Computed values

compound & symmetry & case & theory & remark & result & measured \\
\hline
TlGaO2 & R32 & - & r2SCAN+rVV10 & - & density ρ 8.29 g/cc; ΔE vs. competing phases -10 meV per atom; cohesive energy per atom 4.38 eV per atom & - \\
(110)-oriented 3C-AlN surface & - & - & r2SCAN+rVV10 & - & surface energy 2.72 J m⁻² & - \\
InP:Cd ([Cd] = 5.5×10¹⁶ cm⁻³, ε = +0.2%) & - & - & VASP (PBEsol) & - & E$_{bind}$ 41.5 meV; square root of the mean-square radius 2.67 nm; impurity freeze-out temperature 134 K & - \\
MoSe2, doped with 10^17.6 cm⁻³ Nb, grown at 1100 °C with anion share 0.6 & - & - & VASP (PBEsol) & - & log10 of the p-type carrier density in 1/cm³ 17.42; acceptor level E$_{A}$ 0.0840 eV; log₁₀(solubility/cm⁻³) 21.17; thermodynamic supersaturation -1.55 eV & - \\
trigonal Ga$_{2}$Ti$_{2}$V$_{2}$N$_{3}$ & P$\bar{3}$m1 & - & r²SCAN & the magnetic order is undecided & maximum magnetic moment on an individual atom 0.33 μB; saturation magnetization 0.00 T; magnitude of the spin polarisation P at the Fermi energy 0.0 %; E(lowest non-FM order) − E(FM) -2 meV per magnetic atom & - \\
orthorhombic Sr$_{2}$Pt$_{2}$H & Pmmn & - & r²SCAN & - & density ρ 8.04 g/cc; ΔE vs. competing phases 196 meV per atom; cohesive energy per atom 4.11 eV per atom; N(E$_{F}$) 0.30 per eV per atom & - \\
garnet-type {Ca$_{8}$Lu$_{4}$}[Mg$_{4}$Sc$_{3}$Al$_{1}$](Si$_{12}$)O$_{48}$ doped with Ce & - & - & VASP (PBE) & - & unit-cell parameter of the host 12.160 Å; emission transition energy 2.355 eV; vibronic bandwidth (300 K) 218 meV & - \\
monoclinic CdAl$_{2}$SiSe$_{6}$ & C2 & - & r2SCAN+rVV10 & - & density ρ 4.38 g/cc; cohesive energy per atom 3.78 eV per atom & - \\
SnGeO2 & P21 & - & vdW-DF3-opt2 & - & density ρ 5.16 g/cc & - \\
ScSeS & Immm & (011) surface & GGA-PBE & - & surface energy 0.28 J m⁻² & - \\
La2CoPd & Amm2 & - & r²SCAN & - & calculated E$_{gap}$ 0.00 eV & - \\
(110)-oriented cubic RhSn surface & Pm$\bar{3}$m & - & r2SCAN+rVV10 & - & surface energy 0.82 J m⁻² & - \\
triclinic As$_{4}$XeKrO$_{6}$ & P1 & - & r2SCAN with spin-orbit coupling & - & VB-edge spin splitting Δ$_{v}$ from r2SCAN 2 meV; r2SCAN Rashba coefficient α$_{R}$ at the valence band maximum 0.03 eV Å; r2SCAN spin splitting at the conduction band minimum 13 meV; valley splitting at the valence band maximum (r2SCAN) 0.000 meV & - \\
rhombohedral ZnPtF$_{6}$ & R$\bar{3}$ & - & PBE0 & - & V/N 13.0 Å^3/atom & volume = 12.37 Å³/atom (diffraction) \\
elpasolite Cs$_{2}$NaBiCl$_{6}$ & - & - & HSE & - & calculated minimum direct energy gap 4.87 eV & - \\
orthorhombic LaOS & Cmce & - & G₀W₀@r2SCAN (with r2SCAN's spin-orbit coupling added) & - & calculated spin-orbit-corrected G0W0 minimum direct gap 3.87 eV; calculated E$_{g}$,dir − E$_{g}$ (G0W0+SOC) 0.67 eV & - \\